Within r²SCAN0, FeOCl (Pmmn) is found to have a calculated smallest valence-to-conduction band separation at the same k-point of 4.73 eV. Measurements on TiBi12O20 (I23) find an optical gap of 2.9 eV (sillenite, approximate absorption edge). Within r²SCAN0, TiBi12O20 (I23) is found to have a calculated bandgap energy of 4.63 eV. When GeP (C2/m) is measured, a = 15.14, b = 3.638, c = 9.19 Å (on the paper's own axes). monoclinic GeP was studied in rev-vdW-DF2, where its unit-cell edge length a equals 15.070 Å, its lattice constant b equals 3.678 Å, its lattice parameter c equals 9.193 Å and its β angle equals 99.91 deg. Al20V2La (Fd-3m) was studied in r²SCAN+D4, where its magnetic moment per atom equals 0.00 μB/atom. Within optB86b-vdW, LiBaB9O15 (R-3c) is found to have a ΔEf of -2.64 eV atom⁻¹. When BaO (Fm-3m) is measured, the refractive index is 1.9 (300 K, over 400-700 nm). Within r²SCAN with independent particles and G0W0's gap, at long wavelengths, rock-salt BaO (Fm-3m) (on the r2SCAN structure) is found to have a RI of 1.88 and an optical birefringence of 0.000. MnGeP2 chalcopyrite was studied in RPBE (remark: in its own antiferromagnetic order), where its magnetic moment per atom equals 0.00 μB/atom. cubic Laves phase Co2Sc was studied in RPBE, where its magnetic moment per atom equals 0.63 μB/atom. As measured, PbAg7P3S12 (P21/c) has a volume of 21.37 Å³/atom (293 K, diffraction). PbAg7P3S12 (P2_1/c) was studied in optB86b-vdW, where its volume equals 21.3 Å³ per atom. In the lab, ZnErCsTe3 (Cmcm) shows a = 4.36, b = 16.706, c = 11.534 Å (153 K, diffraction, on the paper's own axes). ZnErCsTe3 (Cmcm) was studied in PBEsol, where its unit-cell edge length a equals 4.321 Å, its lattice constant b equals 16.784 Å and its lattice parameter c equals 11.424 Å. Within r2SCAN, Ba4Ga4SnSe12 (P-421c) is found to have a ΔEf of -1.39 eV atom⁻¹. Measurements on CuInSe2 (I-42d) find a longitudinal speed of sound of 3.77 km/s (diamond-like, literature experiment), a transverse speed of sound of 1.982 km/s (polycrystal, 295 K, ultrasonic pulse-echo) and a Debye temperature of 222 K (chalcopyrite, calorimetric, 0 K value, low-temperature specific heat). chalcopyrite CuInSe2 (I-42d) was studied in rVV10, where its longitudinal acoustic velocity (vL) equals 3.85 km s⁻¹, its transverse sound velocity equals 1.91 km s⁻¹ and its Debye temperature θD equals 213 K.